Simulation summary

* orthorhombic Sr$_2$Pd$_4$BiAsP$_2$ (Amm2, #38): SevenNet-0 (machine-learned potential) cell volume per atom 21.1 Å3/atom
* tetragonal BaSr$_3$Sc$_2$Nb$_2$O$_{12}$ (P4mm, #99): MACE-MPA-0 (machine-learned potential) cell volume per atom 14.0 Å3/atom
* tetragonal FeCoPt$_6$Ni$_4$ (I4/mmm, #139): PBEsol cell volume per atom 12.9 Å3/atom
* AuGaPAs (R3m): PET-OMAD-S (machine-learned potential) cell volume per atom 21.5 Å3/atom
* hexagonal NbSiC$_2$ (P6$_3$mc, #186): LDA cell volume per atom 11.9 Å3/atom
* triclinic Ge$_2$S$_3$Se (P1, #1): PBEsol cell volume per atom 24.4 Å3/atom
* HfTa2Si6 (C222): PBEsol cell volume per atom 14.7 Å3/atom
* trigonal Ga$_2$PSb (P3m1, #156): PET-OMAD-S (machine-learned potential) cell volume per atom 24.1 Å3/atom
* NbHfO4 (#59): MACE-MPA-0 (machine-learned potential) cell volume per atom 11.1 Å3/atom
* cubic Si$_7$C (P-43m, #215): Tersoff (force field) cell volume per atom 17.0 Å3/atom
* CuIn2PS2 (I-4m2): PET-MAD-S 1.6 (machine-learned potential) cell volume per atom 22.6 Å3/atom
* tetragonal Sr$_2$WCrO$_6$ (P4/mmm, #123): LDA cell volume per atom 11.6 Å3/atom
* monoclinic ZrSnN$_2$Cl$_2$ (C2/m, #12): optB88-vdW cell volume per atom 18.1 Å3/atom
* orthorhombic carbon (Fmmm, #69): rVV10 cell volume per atom 9.0 Å3/atom; vs measured: volume = 8.74 Å³/atom (diffraction)
* rhombohedral Li$_4$In$_3$GaSe$_8$ (R3m, #160): PBE cell volume per atom 26.3 Å3/atom
* orthorhombic W$_2$FeB$_2$ (Immm, #71): r²SCAN cell volume per atom 10.2 Å3/atom